Simulation summary

Compound  Space group  Case  experiment  Method  Remark  Maximum zone-center phonon frequency (no LO-TO splitting) [cm-1]
RhY  P6$_3$/mmc, No. 194  -  -  MACE-MPA-0 (machine-learned potential)  without LO-TO splitting  153
AgSO4  P-1  -  AgSO4 (beta, monoclinic CuSO4-related, P21/c): highest zone-centre phonon = 1184 cm⁻¹ (powder, Raman spectroscopy)  DFT-PBEsol  without LO-TO splitting  1072
FeV$_3$Nb$_2$  R$\bar{3}$m, No. 166  +3% (0001) biaxial strain, out-of-plane dimension fixed  -  SevenNet-l3i5 (machine-learned potential)  without LO-TO splitting  334
Sc$_3$Sb$_2$  R$\bar{3}$m, No. 166  -  -  MACE-MPA-0 (machine-learned potential)  without LO-TO splitting  221